DFT results

We ran r2SCAN+rVV10 on Cs3AsO3 [P2_13, cubic] and found that its cell volume per atom is 25.2 A^3/atom.
We ran r2SCAN+U on Mg6MnCrO8 [P4/mmm, tetragonal] and found that its cell volume per atom is 9.7 A^3/atom.
We ran r2SCAN+rVV10 on KAg2YBr6 [R3] and found that its cell volume per atom is 30.6 A^3/atom.
When VW4Cr [P4/mmm, tetragonal] is calculated with r2SCAN, the cell volume per atom is 14.7 A^3/atom.
We ran r2SCAN on AgCuCd2F8 [P-1, triclinic] and found that its cell volume per atom is 12.9 A^3/atom.
We ran r2SCAN on ScMo2 [Fd-3m, cubic] and found that its cell volume per atom is 18.1 A^3/atom.
When Pd3GaSn [P2_1/m, monoclinic] is calculated with r2SCAN, the cell volume per atom is 16.3 A^3/atom.
We ran r2SCAN on La3Ir2Al4 [C2/m, monoclinic] and found that its cell volume per atom is 22.9 A^3/atom.
We ran r2SCAN on Y8C3Te2 [C2/m, monoclinic] and found that its cell volume per atom is 26.0 A^3/atom.
In experiments on Er5Si4 (P21/c), the volume is 22.14 Å³/atom (diffraction). We ran r2SCAN on Er5Si4 [P2_1/c, monoclinic] and found that its cell volume per atom is 22.4 A^3/atom.
We ran r2SCAN+U on ZnFe(CO3)2 [P-1] and found that its cell volume per atom is 9.6 A^3/atom.
We ran r2SCAN+rVV10 on C10H8Cl2I2N2Pt [C2/c] and found that its cell volume per atom is 13.7 A^3/atom.
We ran r2SCAN+U+rVV10 on Cs2GaVBr6 [Fm-3m] and found that its cell volume per atom is 32.8 A^3/atom.
We ran r2SCAN on Cu6Au5Sb [Immm] and found that its cell volume per atom is 15.0 A^3/atom.
We ran r2SCAN+rVV10 on LiBaInSb2 [I-4m2, tetragonal] and found that its cell volume per atom is 29.8 A^3/atom.
We ran r2SCAN on NiRhS4 [P2_1/c, monoclinic] and found that its cell volume per atom is 15.4 A^3/atom.
We ran r2SCAN on NaPuMoO4(SO4) [I-4] and found that its cell volume per atom is 12.7 A^3/atom.
We ran r2SCAN on YScW2N6 [C2/c] and found that its cell volume per atom is 15.0 A^3/atom.
When Ti6MoAl [R-3m, rhombohedral] is calculated with r2SCAN, the cell volume per atom is 16.9 A^3/atom.
We ran r2SCAN on Y2AsO [R-3m] and found that its cell volume per atom is 18.9 A^3/atom.
We ran r2SCAN on Ag6SeSCl2 [P1, triclinic] and found that its cell volume per atom is 21.5 A^3/atom.
We ran r2SCAN on Sr4Ta3O10 [I4/mmm, tetragonal] and found that its cell volume per atom is 13.7 A^3/atom.
When Yb5Pd2 [C2/c, monoclinic] is calculated with r2SCAN, the cell volume per atom is 27.3 A^3/atom.
When KCu2InCl6 [R-3, rhombohedral] is calculated with r2SCAN+rVV10, the cell volume per atom is 25.6 A^3/atom.
When Y2CoIr2 [Immm, orthorhombic] is calculated with r2SCAN, the cell volume per atom is 19.5 A^3/atom.
In experiments on Cu3Mo2O9 (Pnma), the volume is 13.74 Å³/atom (diffraction). We ran r2SCAN+U on Cu3Mo2O9 [Pnma] and found that its cell volume per atom is 13.9 A^3/atom.
In the lab, KNaSO4 (P3m1) shows a volume of 13.96 Å³/atom (diffraction). When KNaSO4 [P-3m1, trigonal] is calculated with r2SCAN, the cell volume per atom is 13.8 A^3/atom.
We ran r2SCAN on MoCrRuPt [Pmmm, orthorhombic] and found that its cell volume per atom is 14.3 A^3/atom.
Measurements on YbAgSn (P-6m2) find a volume of 24.03 Å³/atom (diffraction). When YbAgSn [P-6m2] is calculated with r2SCAN, the cell volume per atom is 23.8 A^3/atom.
When Pu2H2I3Br [P3m1, trigonal] is calculated with r2SCAN+rVV10, the cell volume per atom is 26.6 A^3/atom.
We ran r2SCAN on Hf3Zr3IrSb2 [P-62m, hexagonal] and found that its cell volume per atom is 21.5 A^3/atom.
When K3CoH6 [Pnma, orthorhombic] is calculated with r2SCAN, the cell volume per atom is 15.0 A^3/atom.